[rigid-ion Morse (force field)] Ba2SnGeO6 (P4/mmm): lowest optical phonon frequency at Γ (imaginary shown as negative) = 36.43 cm^-1
[HSE] Pb₃F₄Br₂ (P3̄m1): incompressibility = 13 GPa
[GGA-PBEsol] NbFe₂Au₈ (C2/m): density = 16.66 g cm⁻³, mean NN distance = 2.728 Å, lattice constant a = 14.57 Å, b-axis length = 3.947 Å, unit-cell parameter c = 6.387 Å, ∠(a, c) of the conventional cell = 105.0 °
[MACE-MPA-0 (machine-learned potential)] Ag₁₂Al₅Zn (P6̄2m) (remark: without LO-TO splitting): top zone-centre optical mode = 244 cm^-1
[HSE] NiSeO3 (Pnma), -4.5% biaxial strain in the (001) plane, other dimensions held (remark: not the ground state): m_e* = 1.04 m_e
[PET-OMAD-S (machine-learned potential)] NaLiZnTe₂ (I4̄m2): lowest optical phonon frequency at Γ (imaginary shown as negative) = 47.37 cm^-1
[r²SCAN] Eu₂Zn₇Al (P4̄m2): magnetic moment = 1.40 μB per atom
[r2SCAN+rVV10] Sn₃Se₂Te₄ (P6̄m2): formation energy = -0.04 eV per atom
[PET-OMAD-S (machine-learned potential)] Ti₄AuHgC₂ (P6̄m2): formation energy = -0.72 eV per atom
[r²SCAN] Pd6Si (P4/mmm): mean atomic volume = 15.1 Å³ per atom
[PET-OMat-S (machine-learned potential)] ZrNi₄Au₄ (I4/mmm): arithmetic mean of the Voigt and Reuss shear moduli = 49.13 GPa, Young's modulus (Voigt–Reuss–Hill average) = 133.9 GPa, C11 = 250.9 GPa, C12 = 97.82 GPa, C13 = 138.5 GPa, C33 = 213.2 GPa
[HSE] Ir₂GaB₂ (I4/mmm): density of states N(E) averaged over approximately E_F ± 0.2 eV = 0.296 states/eV per atom
[sX-LDA] inverse perovskite Sr₃GeO (Pnma), -0.75% biaxial strain in the (001) plane: computed direct band gap = 0.415 eV
[r2SCAN+D3(BJ)] C₇H₇BrN₂O (P1̄): lattice constant a = 7.162 Å, b-axis length = 7.686 Å, unit-cell parameter c = 8.241 Å, density = 1.906 g cm⁻³, mean NN distance = 1.184 Å
[r2SCAN+D3(BJ)] NbZr₂Ru₄Ge₂Si₂ (Immm): density of states N(E) averaged over approximately E_F ± 0.4 eV = 0.507 states/eV per atom
[HSE] V₂Ru₃Ir₃ (R3̄m), +3.6% shear strain between [0001] and [11-20]: computed band-gap energy = 0.00 eV
[PET-OMat-S (machine-learned potential)] K2Al2S3Te (C2): lowest optical phonon frequency at Γ (imaginary shown as negative) = 49.32 cm^-1
[PET-OMAD-S (machine-learned potential)] HgGa₄As₄S (R3m): formation energy = -0.31 eV per atom
[r²SCAN] FeSi₂ (C2/m): shortest distance between iron and a neighbouring atom = 2.282 Å
[PET-MAD-S 1.6 (machine-learned potential)] RbKPb₂P₂ (P3m1): arithmetic mean of the Voigt and Reuss shear moduli = 16.67 GPa, Young's modulus (Voigt–Reuss–Hill average) = 41.37 GPa, C11 = 48.41 GPa, C12 = 16.52 GPa, C13 = 16.59 GPa, C33 = 43.40 GPa
[revTPSS] ScTaC2 (Pmmn), -3% uniaxial strain along [100]: density of states N(E) averaged over approximately E_F ± 0.2 eV = 0.152 states/eV per atom
[r²SCAN] Y2Cr2Si3 (C2/m): density of states N(E) averaged over approximately E_F ± 0.2 eV = 0.606 states/eV per atom
[r2SCAN+D3(BJ)] CH₃Cl₃Sn (Pnma), +1.2% shear strain between [001] and [010]: computed direct band gap = 4.280 eV
[GGA-PBEsol] Fe₁₂Si₅ (R32): computed band-gap energy = 0.00 eV
[OFR2] NbMo3SSe7 (P3m1): density of states N(E) averaged over approximately E_F ± 0.4 eV = 0.233 states/eV per atom
[PET-OMat-S+D3(BJ) (machine-learned potential)] In₂Ga₂S₅Se (C2): mean atomic volume = 20.7 Å³ per atom
[MACE-MPA-0 (machine-learned potential)] TiPd3 (Pmmn), +1.5% biaxial strain in the (001) plane: mean atomic volume = 15.5 Å³ per atom; vs experiment: unstrained TiPd3 (Pm-3m): volume = 13.94 Å³/atom (diffraction)
[GGA-PBEsol] Cd₃HgS₃Se (P4/mmm) (remark: doubtful: two programs disagree under PBEsol): absorption index k at 589 nm = 0.406
[revTPSS] BaTiP₂ (Cmcm) (remark: doubtful: it includes the strain energy of another functional's geometry): formation energy = -1.05 eV per atom
[PET-OMat-S (machine-learned potential)] W₂Mo₂Ni (P1) (remark: without LO-TO splitting): top zone-centre optical mode = 227 cm^-1
[PBEsol+D3] Cs4AuH3 (Fmmm), Fmm2 order (remark: doubtful: it includes the strain energy of another functional's geometry): energy difference ΔE with respect to the Pmmm ordered configuration = -0.060 meV/atom
[r²SCAN] LiSr₂RuO₆ (I4/m): computed band-gap energy = 0.00 eV